PtAg3 (Pm-3m) (+3% [111] uniaxial strain, lateral dimensions fixed) was studied in r2SCAN (remark: doubtful: differences from other cells or methods may come from unequal k-meshes, smearings or other settings; without LO-TO splitting), where its highest phonon wavenumber at q = 0 (without LO–TO splitting) equals 167 cm⁻¹.
Within PET-OMAD-S (machine-learned potential), Cu2CaCl4 (P-42m) is found to have an atomic volume of 24.0 Å^3/atom.
Within evGW0@r²SCAN, NaLaTiO4 (P4/nmm) is found to have a calculated E_gap of 5.18 eV.
NiB (Cmcm) (+4.5% shear strain between [100] and [010]) was studied in MACE-MPA-0 (machine-learned potential) (remark: without LO-TO splitting), where its highest phonon wavenumber at q = 0 (without LO–TO splitting) equals 695 cm⁻¹.
Within r²SCAN+SOC, Ta2HfMoP4 (P3m1) is found to have a DOS near EF (about ±0.2 eV) of 0.259 states/eV per atom.
ScAu2Cd (Fm-3m) (at the lattice parameters of CeAu2Cd) was studied in r2SCAN, where its DOS near EF (about ±0.2 eV) equals 0.619 states/eV per atom and its average electron speed at the Fermi level equals 6.374 10⁵ m/s.
NaAgLiRhH6 (P3m1) was studied in OFR2, where its calculated E_gap equals 1.91 eV.
HfSn3O8 (P-4m2) (uniaxial [001] strain of -0.5%) was studied in optB88-vdW, where its calculated minimum vertical band gap equals 1.981 eV.
C40 vanadium disilicide (P6222) (shear strain of +2.25% between the [11-20] and [1-100] directions) was studied in HSE06 (remark: without LO-TO splitting), where its highest phonon wavenumber at q = 0 (without LO–TO splitting) equals 451 cm⁻¹.
Within r2SCAN, body-centered cubic tungsten (+2.25% [110] uniaxial strain, lateral dimensions fixed) is found to have a total EPC strength λ of 0.264 and a conduction-electron mean free path at 300 K of 18.18 nm. When unstrained W (bcc, Im-3m) is measured, the electron–phonon coupling constant is 0.25.
Within PET-MAD-S 1.6 (machine-learned potential), W5Mo3 (P-4m2) (remark: without LO-TO splitting) is found to have a highest phonon wavenumber at q = 0 (without LO–TO splitting) of 245 cm⁻¹.
AlB2P2Sb (P3m1) was studied in HISS, where its calculated minimum vertical band gap equals 1.826 eV, its harmonic mean of the directional hole effective masses equals 0.285 m0, its GH equals 88.91 GPa, its Hill-averaged Young's modulus equals 213.3 GPa, its C11 equals 238.6 GPa and its C12 equals 53.44 GPa.
Within HSE06, AcScTeO6 (P312) is found to have a calculated E_gap of 4.88 eV.
lanthanum aluminum germanide (P-6m2) was studied in AM05+SOC, where its atomic volume equals 22.8 Å^3/atom. In the lab, LaAlGe (I41md) shows a volume of 23.23 Å³/atom (diffraction).
Within RPA@r²SCAN, TaNbGe3As (Cm) is found to have a formation energy per atom of -0.11 eV/atom.
Within r2SCAN, Sn2HfSiO8 (Cmmm) is found to have an atomic volume of 11.0 Å^3/atom.